How well do first-principles methods describe rhombohedral WS2?

Direct gap: calculated: LDA 1.91 eV; GW (G₀W₀@r2SCAN) 2.32 eV; PBE0 3.08 eV; HSE06+D3 2.43 eV; r²SCAN 2.05 eV; mBEEF 1.87 eV; HSE 2.32 eV; r2SCAN0 3.10 eV; GGA-PBEsol 1.92 eV; M06-2X 4.29 eV; PBEsol+D3(BJ)-ATM+SOC 1.77 eV; PBE0@PBE 3.09 eV; GGA-PBE 1.92 eV; HSE06+D3(BJ) 2.35 eV | experiment: 2.06 eV (smallest direct gap, 3R, 77 K, A exciton transition energy, exciton binding not added)
Electronic dielectric constant: calculated: r2SCAN+rVV10 shifted to the HSE06 gap 10.9; r2SCAN+rVV10 and r2SCAN 10.71; r²SCAN 10.61; HSE 10.3; PBE+D3(BJ) 11.78; r2SCAN+D3(BJ) 10.81; r2SCAN and r2SCAN+rVV10 10.7 | experiment: 19 (3R, in the basal plane, 298 K, derived from reflectance at 0.83 um); 6.8 (3R, along c, 77 K, derived from reflectance at 0.83 um, liquid-nitrogen temperature)
Density: calculated: HSE06+D3 7.623 g/cm³; r2SCAN+D4 7.53 g/cm³; rev-vdW-DF2 7.638 g/cm³; vdW-DF3-opt2 7.69 g/cm³; vdW-DF-cx 7.75 g/cm³; r2SCAN+rVV10 7.58 g/cm³; PBE+D3(BJ) 7.904 g/cm³; r2SCAN+D3(BJ) 7.644 g/cm³; rVV10 7.391 g/cm³ | experiment: 7.73 g/cm³ (3R)
Band gap: calculated: GGA-PBE 0.90 eV; r²SCAN 1.01 eV; revTPSS 1.05 eV; PBE+D3(BJ) 0.90 eV; rSCAN 1.00 eV; GW (G₀W₀@PBEsol) 1.29 eV; GW (G₀W₀@PBE) 1.30 eV; HLE17 1.18 eV; SCAN+rVV10 1.20 eV; GW (G₀W₀@r2SCAN) 1.47 eV; M06-2X 3.70 eV; PBE0 2.14 eV; LDA 0.84 eV; GGA-PBEsol 0.88 eV | experiment: 2.07 eV (optical gap, 3R)
Volume: calculated: GFN1-xTB (tight binding) 16.95 Å³/atom; r2SCAN+D4 18.23 Å³/atom; PBEsol+D3(BJ)-ATM+SOC 16.57 Å³/atom; rev-vdW-DF2 17.97 Å³/atom; rVV10 18.57 Å³/atom; vdW-DF 19.78 Å³/atom; PET-MAD-S 1.6+D3(BJ) (machine-learned potential) 17.86 Å³/atom; PBE+D3(BJ) 17.36 Å³/atom; PET-OMAD-S+D3(BJ) (machine-learned potential) 16.45 Å³/atom; r2SCAN+D3(BJ)-ATM 18.2 Å³/atom; LDA 17.05 Å³/atom; optB86b-vdW 17.98 Å³/atom; vdW-DF-cx 17.67 Å³/atom; r2SCAN+D3(BJ)+SOC 17.95 Å³/atom | experiment: 17.74 Å³/atom (diffraction)
Lattice constant a: calculated: PBE+D3(BJ) 3.157 Å; rVV10 3.216 Å; r2SCAN+D3(BJ) 3.171 Å; r2SCAN+rVV10 3.172 Å; rev-vdW-DF2 3.173 Å; HSE06+D3 3.144 Å | experiment: 3.158 Å (diffraction); 3.16 Å (3R); 3.162 Å (3R)
Lattice constant c: calculated: r2SCAN+rVV10 18.71 Å; rev-vdW-DF2 18.54 Å; rVV10 18.66 Å; HSE06+D3 18.93 Å; PBE+D3(BJ) 18.11 Å; r2SCAN+D3(BJ) 18.56 Å | experiment: 18.49 Å (3R); 18.45 Å (3R); 18.5 Å (rhombohedral)